First-principles data

| compound | space group | case | functional | remark | V/N [Å^3/atom] | experiment |
|---|---|---|---|---|---|---|
| SrRhCuGe2 | I-4m2, No. 119 | - | DFT (PBEsol) | - | 18.6 | - |
| anticotunnite Li2O | - | -3% (100) biaxial strain | rigid-ion Morse (force field) | - | 7.4 | unstrained Li2O (Fm-3m): volume = 8.23 Å³/atom (diffraction) |
| RbPbRhF6 | F-43m | at 2 GPa | HSE06 hybrid DFT | - | 14.6 | - |
| FeCoPd4Ni10 | C2/m, No. 12 | uniaxial [010] strain of -0.5% | DFT (PBEsol) | - | 11.7 | - |
| Ti3MoAl8 | Cm | - | PET-OMat-S (machine-learned potential) | - | 15.7 | - |
| C4H2N2S4 | P21/c | at 4.5 GPa | rVV10 | - | 12.5 | - |
| Pb4SSe2Te | R3m, No. 160 | R3m ordering, 10% unlike pairs | r2SCAN meta-GGA | - | 30.0 | - |
| Fe4GaAl5 | P4/mmm | spins ferromagnetic | r2SCAN meta-GGA | doubtful | 12.6 | - |
| In4MgS3 | P2/c | - | r2SCAN meta-GGA | - | 24.5 | - |
| TiPt3S3Te4Se | Cm, No. 8 | +2.4% (100) biaxial strain | rev-vdW-DF2 | - | 23.0 | - |
| 2H-NbS2 | P63/mmc | -1% uniaxial strain along [11-20] | GFN1-xTB (tight binding) | doubtful: this method may have relaxed the cell to another structure than the given one | 15.7 | - |
| VPd2Cu | Fmmm, No. 69 | - | r2SCAN meta-GGA | - | 13.8 | - |